DFT results

Within vdW-DF3-opt2, PbGe4Se5 [P3m1] is found to have a volume of 24.4 A^3/atom. Within r2SCAN+rVV10, Sb2SeS2 [R3m] is found to have an average electron effective mass of 0.30 m_0. Within rev-vdW-DF2, orthorhombic Pt4MoTa [#47] is found to have a net spin moment of 0.00 Bohr magnetons per atom. Within PET-MAD, in a cluster expansion on structures that the potential relaxed and DFT didn't, tetragonal Au2Nb2Ti [#107] (pair: Nb Ti) is found to have an ordering energy ΔE_ord (CE trained on ML potential energies) of 29 meV atom⁻¹. trigonal Zr2Mg2C [#164] was studied in DFT (PBEsol), where its electron-phonon resistivity at room temperature along the direction of highest conductivity equals 20.67 μΩ·cm, its electrical resistivity anisotropy ratio (max/min) equals 2.49, its Ziman resistivity ρ_e-ph at T = 77 K equals 3.22 μΩ·cm, its phonon-limited temperature coefficient of resistivity α (300 K) equals 0.39 % per K, its Drude transport lifetime τ_tr at room temperature equals 16.4 fs and its plasma frequency (PBEsol) equals 3.40 eV. Within r2SCAN+rVV10, tetragonal Bi5Hg2Li5 [#123] is found to have a solar-weighted absorptance of a planar surface of 28 %, a localized surface plasmon resonance quality factor −ε_1/ε_2 at 633 nm of 1.20, a reflectance (633 nm) of 66 %, a visible light transmittance of a film 10 nm thick of 35 % and a reflectance difference between polarizations at 633 nm of 49 points. Within r2SCAN+rVV10, trigonal Ga2GeSe2 [#156] is found to have a hole effective mass in the heaviest direction of 45.58 m_0, a DOS effective mass m_d* for holes of 1.14 m_0, a vertical energy spacing from the valence band edge to the next band below of 0.00 eV and a smallest separation ΔE_min to the next band for near-edge hole states of 0.00 eV. Within phonons alone in PBEsol, at 300 K, tetragonal Rh2YbGe2 [#139] is found to have an electron λ_mfp(300 K) of 12.6 nm. cubic AlIrLi2 [#216] was studied in anisotropic Eliashberg theory in PBEsol, where its superconducting transition temperature from anisotropic Eliashberg theory equals 0.0 K. defect chalcopyrite Hg2GeSe4 [I-4] was studied in HSE06 hybrid DFT, where its volume equals 27.4 A^3/atom. Experiment gives it a volume of 25.87 Å³/atom (150 K, diffraction). LiZnPS4 [I-4] was studied in r2SCAN meta-GGA, where its average electron effective mass equals 1.22 m_0. monoclinic TaTh2AlO8 [#3] was studied in HSE06 hybrid DFT, where its calculated E_g equals 5.56 eV. double perovskite CaBa2TeO6 was studied in r2SCAN meta-GGA, where its average electron effective mass equals 0.49 m_0. chalcopyrite cadmium germanium diarsenide [#122] was studied in r2SCAN meta-GGA, where its formation energy per atom equals -0.15 eV per atom. When CdGeAs2 (I-42d) is measured, the formation enthalpy is -64.8 kJ/mol. Sc2InC [P63/mmc] was studied in DFT (PBEsol), where its electron-phonon resistivity at room temperature along the direction of highest conductivity equals 20.96 μΩ·cm, its electrical resistivity anisotropy ratio (max/min) equals 33.91, its Ziman resistivity ρ_e-ph at T = 77 K equals 6.15 μΩ·cm, its phonon-limited temperature coefficient of resistivity α (300 K) equals 0.35 % per K, its Drude transport lifetime τ_tr at room temperature equals 11.3 fs and its plasma frequency (PBEsol) equals 3.74 eV. 1T-zirconium(IV) telluride was studied in r2SCAN+rVV10, where its volume equals 30.9 A^3/atom.